At the DFT-r2SCAN level, hcp Tc in P63/mmc shows an electronic density of states near the Fermi level (within about 0.2 eV) of 0.996 states/eV per atom, a mean Fermi speed of 5.421 10⁵ m/s, a Drude plasma energy ħω_p averaged over directions of 8.321 eV, a basal-plane Drude plasma energy ħω_p of 7.717 eV, a Drude ħω_p (c-axis component) of 9.413 eV and a direction-averaged ρλ of 4.884 10⁻¹⁶ Ω m².
According to PET-MAD-S 1.6+D3(BJ) (machine-learned potential), ordered Mg0.5Zn0.5Se in P3m1 (-1% biaxial strain in the (0001) plane) has an E_strained − E_unstrained of 1.510 meV/atom and a mean in-plane stress (negative in compression) of -1.026 GPa.
At the DFT-PBEsol level, cubic perovskite cesium calcium fluoride shows a lattice parameter a of 4.491 Å, a mass density of 4.216 g/cm^3 and an average nearest-neighbor distance ⟨dNN⟩ of 2.432 Å. As measured, CsCaF3 (Pm-3m) has a = 4.52 Å (perovskite).
According to PBE+D3(BJ), cristobalite-type BAsO4 in I-4 (+0.5% biaxial strain in the (001) plane) has a mean atomic volume of 12 A^3/atom. When unstrained BAsO4 (I-4) is measured, the volume is 11.26 Å³/atom (diffraction).
According to DFT-r2SCAN, rock-salt ZrC in Fm-3m has a mean atomic volume of 13 A^3/atom. In the lab, it shows a volume of 12.98 Å³/atom (298 K, diffraction).
According to DFT-PBEsol, MoZr2C in P63/mmc has an electronic density of states near the Fermi level (within about 0.2 eV) of 0.973 states/eV per atom.
At the PW91 level, ScKO2 in R-3m shows a mean atomic volume of 14 A^3/atom.
According to GW (G0W0@PBE), half-Heusler LiMgP in F-43m has a theoretical Eg of 2.4 eV. When it is measured, the optical gap is 2.43 eV (taken as a direct gap, at an unstated temperature).
According to PET-OMAD-S (machine-learned potential), rock-salt TaC in Fm-3m (at 2 GPa) has a bulk modulus K of 316 GPa. Measurements on TaC (Fm-3m) at ambient pressure find a bulk modulus of 330 GPa.
According to DFT-r2SCAN, rutile-type iridium oxide has a phonon-induced electrical resistivity parallel to the basal plane at 300 K of 7.439 μΩ-cm, a ρc (phonon-limited, 300 K) of 12.46 μΩ-cm, an e-ph coupling constant of 0.168 and an electronic mean free path at T = 300 K of 15.39 nm. Experimentally, IrO2 (P42/mnm) has a resistivity of 28 μΩ cm (rutile, single crystal, in the basal plane, 300 K, resistivity) and a resistivity of 49 μΩ cm (rutile, single crystal, along c, 300 K, resistivity).
According to DFT-PBEsol, B2 GaCo in Pm-3m has an electronic density of states near the Fermi level (within about 0.2 eV) of 0.589 states/eV per atom, a mean Fermi speed of 2.765 10⁵ m/s, a G_Hill of 75.70 GPa, a Hill-averaged Young's modulus of 202.1 GPa, an elastic stiffness c11 of 252.2 GPa and an elastic stiffness c12 of 180.2 GPa.
At the DFT (LDA) level, rock-salt lead selenide in Fm-3m shows a mean atomic volume of 28 A^3/atom. Experimentally, it has a volume of 28.67 Å³/atom (298 K, diffraction).
According to DFT-PBEsol, GaBAsSb in R3m (+2.4% biaxial strain in the (0001) plane) has a lattice parameter a of 3.929 Å, a lattice parameter c of 18.92 Å, a mass density of 5.462 g/cm^3, an average nearest-neighbor distance ⟨dNN⟩ of 2.243 Å, a d_min(Sb–first shell) of 2.378 Å and a longest Sb–neighbour distance in the first coordination sphere of 2.637 Å.
At the DFT-r2SCAN level, ZrSi2 in Cmcm shows a theoretical Eg of 0.0 eV. When it is measured, the band gap is 0 eV (metallic, no gap).
According to DFT-PBEsol, ZrSiC2 in R3m (remark: without LO-TO splitting) has a highest phonon wavenumber at q = 0 (without LO–TO splitting) of 761 cm^-1.
According to DFT-PBEsol, β-Sn in I41/amd (at 1 GPa) has an electronic density of states near the Fermi level (within about 0.2 eV) of 0.460 states/eV per atom, a mean Fermi speed of 13.06 10⁵ m/s, a Drude plasma energy ħω_p averaged over directions of 9.265 eV, a basal-plane Drude plasma energy ħω_p of 9.538 eV, a Drude ħω_p (c-axis component) of 8.693 eV and a direction-averaged ρλ of 8.148 10⁻¹⁶ Ω m².
At the PET-OMat-S (machine-learned potential) level, Sn2CuAg in P-3m1 shows an elastic stiffness c44 of 24.13 GPa, a Hill-averaged Poisson ratio of 0.366, a polycrystalline longitudinal sound velocity of 3.248 km/s, a polycrystalline shear wave velocity of 1.494 km/s and a ΘD (elastic) of 179.6 K.
At the rSCAN level, B2AlAs3 in I-4m2 shows a theoretical minimum direct energy gap of 0.938 eV.
At the PBE0@PBE level, brucite (MgH2O2) (+1.2% shear strain between [11-20] and [1-100]) shows a theoretical minimum direct energy gap of 7.261 eV.
At the HSE03 level, hexagonal zinc sulphide (+1.6% biaxial strain in the (0001) plane, other dimensions held) shows a theoretical Eg of 3.2 eV. When unstrained ZnS (2H, P63mc) is measured, the band gap is 3.91 eV (2 K, gap at Gamma).
At the PET-OMat-S (machine-learned potential) level, Mo3Nb in P4/mmm (remark: without LO-TO splitting) shows a highest phonon wavenumber at q = 0 (without LO–TO splitting) of 263 cm^-1.
At the DFT-PBEsol level, CuAgRhRu in F-43m shows a mass density of 11.24 g/cm^3, an average nearest-neighbor distance ⟨dNN⟩ of 2.621 Å, a lattice parameter a of 6.053 Å and a mean Cu-site bond distance (CN = 8) of 2.621 Å.
At the rev-vdW-DF2 level, boron phosphide (BP) in P-6m2 shows a bulk modulus K of 70 GPa. Measurements on BP (diamond-like, F-43m) find a bulk modulus of 174 GPa.
According to r²SCAN+rVV10, Ru2AlTa in P4/mmm has an electronic density of states near the Fermi level (within about 0.2 eV) of 0.202 states/eV per atom and a mean Fermi speed of 5.011 10⁵ m/s.
According to DFT-PBE, C in Fd-3m has a mean atomic volume of 6 A^3/atom. As measured, C (Fd-3m) has a volume of 5.67 Å³/atom (diffraction).
According to DFT-PBEsol, CrB-type nickel monoboride (-2.4% biaxial strain in the (100) plane) has an electronic density of states near the Fermi level (within about 0.2 eV) of 0.297 states/eV per atom, a mean Fermi speed of 4.324 10⁵ m/s, a Drude plasma energy ħω_p averaged over directions of 4.744 eV, a direction-averaged ρλ of 11.45 10⁻¹⁶ Ω m², an E_strained − E_unstrained of 12.28 meV/atom and a mean in-plane stress (negative in compression) of -11.04 GPa.
According to DFT-PBEsol, rock-salt lanthanum monoselenide in Fm-3m (+1% biaxial strain in the (001) plane) has a lowest optical phonon frequency at Γ (imaginary shown as negative) of 177.7 cm^-1.
At the MACE-MPA-0 (machine-learned potential) level, HfSiC2 in R3m (+1% biaxial strain in the (0001) plane) shows an E_strained − E_unstrained of 1.901 meV/atom and a mean in-plane stress (negative in compression) of 2.202 GPa.
At the PET-MAD-S 1.6 (machine-learned potential) level, Ag2H in P-3m1 shows a mean atomic volume of 13 A^3/atom.
At the DFT-PBEsol level, Ir2P in Fm-3m shows an e-ph coupling constant of 0.258 and an electronic mean free path at T = 300 K of 21.86 nm.
At the SCAN level, cubic perovskite CsCdBr3 in Pm-3m shows a mean atomic volume of 34 A^3/atom. When CsCdBr3 (Pm-3m) is measured, the volume is 30.28 Å³/atom (diffraction).
According to DFT-PBEsol, TiAl in P-6m2 (3 + 3 superlattice) has a mass density of 3.792 g/cm^3, an average nearest-neighbor distance ⟨dNN⟩ of 2.794 Å, a lattice parameter a of 2.904 Å, a lattice parameter c of 13.47 Å, an avg. distance from Ti to its 12 NNs of 2.855 Å and an avg. distance from Al to its 12 NNs of 2.850 Å. When TiAl (P4/mmm) is measured, the density is 3.91 g/cm³.